## Sr2AgCu (R3m)
HSE06 hybrid DFT results
computed energy gap: 0.0 eV

## Sc2AuIn (P4/mmm), at 1 GPa
TASK results
remark: doubtful
average Fermi velocity: 4.795 10⁵ m/s

## LaPdGeC (P4/nmm)
r2SCAN meta-GGA results
density ρ: 7.432 g/cm3
average nearest-neighbor distance: 2.190 Å
lattice parameter a: 4.030 Å
c lattice constant: 9.080 Å
mean distance between the C site and its first-shell neighbors: 1.877 Å

## Na2PtI6 (R-3)
PET-OMat-S+D3(BJ) (machine-learned potential) results
elastic stiffness constant C44: 10.77 GPa
Poisson's ratio from the Hill-averaged bulk and shear moduli: 0.291

## Sr2CuPbTe4 (P2/m)
GGA-PBEsol results
compression modulus: 35 GPa

## ScNb2Al (P4/mmm)
r2SCAN meta-GGA results
formation enthalpy: -0.2 eV per atom

## Na2TiF6 (P-31m)
r2SCAN+D3(BJ)-ATM results
computed energy gap: 5.5 eV

## Ca4Bi2O (I4/mmm)
MACE-MPA-0 (machine-learned potential) results
lowest Γ-point phonon frequency excluding acoustic modes (imaginary reported as negative): 58.82 1/cm

## ZnSiAs2 (zinc silicon arsenide) (R3m), at 3 GPa
r2SCAN meta-GGA results
lattice parameter a: 3.906 Å
c lattice constant: 19.02 Å
density ρ: 4.823 g/cm3
average nearest-neighbor distance: 2.331 Å
distance from zinc to the closest atom in its first coordination shell: 2.341 Å
longest Zn–X distance (X = first-shell neighbor): 2.481 Å
observed: ZnSiAs2 (chalcopyrite, I-42d) at ambient pressure: density = 4.7 g/cm³

## Rh2CuPb (Fm-3m)
HSEsol+SOC results
volume per atom: 15 Å³/atom

## Ag2HgSnSTe3 (Cm), at 2 GPa
DFT-LDA results
volume per atom: 29 Å³/atom

## InGa2Al2N5 (R3m)
r2SCAN meta-GGA results
formation enthalpy: -0.8 eV per atom

## KLiS (P-6m2)
r2SCAN meta-GGA results
formation enthalpy: -1.4 eV per atom

## Cu2NiSiO4 (P2/m), -0.8% uniaxial strain along [001]
HSE06 hybrid DFT results
lattice parameter a: 5.111 Å
unit-cell parameter b: 2.818 Å
c lattice constant: 5.861 Å
density ρ: 5.741 g/cm3
average nearest-neighbor distance: 1.829 Å
distance from copper to the closest atom in its first coordination shell: 1.849 Å

## B11 TiAu (P4/nmm), +0.8% uniaxial strain along [001]
HISS results
volume per atom: 17 Å³/atom
observed: unstrained TiAu (Pm-3m): volume = 17.23 Å³/atom (diffraction)

## YLu2ScO6 (P1)
GGA-PBEsol results
lowest Γ-point phonon frequency excluding acoustic modes (imaginary reported as negative): 86.62 1/cm
average high-frequency dielectric constant: 4.256
polarization-averaged long-wavelength refractive index: 2.063

## CsKSeS (P3m1)
GGA-PBEsol results
polarization-averaged long-wavelength refractive index: 1.871

## Be2Zn3CdS4Te2 (P1)
HSE06 hybrid DFT results
m_e*: 0.20 mₑ

## ZrW2AlC2 (P63/mmc)
PET-OMAD-S (machine-learned potential) results
lowest Γ-point phonon frequency excluding acoustic modes (imaginary reported as negative): 53.70 1/cm

## hexagonal magnesium boron nitride, +1.6% biaxial strain in the (10-10) plane, other dimensions held
GGA-PBEsol results
strain energy: 4.746 meV per atom
mean in-plane normal stress in the tension-positive convention: 3.715 GPa

## Hf4IrAg (P4/mmm)
mBEEF results
density of states N(E) averaged over approximately E_F ± 0.4 eV: 0.544 states/eV per atom

## Th2NAsO (P3m1), +0.5% biaxial strain in the (0001) plane
r2SCAN meta-GGA results
computed minimum direct band gap: 1.411 eV

## Sc2HfPt2 (P-3m1)
HSEsol results
volume per atom: 20 Å³/atom

## Sc3In3Sn2GeAl3 (P-1)
OFR2 results
density of states N(E) averaged over approximately E_F ± 0.4 eV: 0.433 states/eV per atom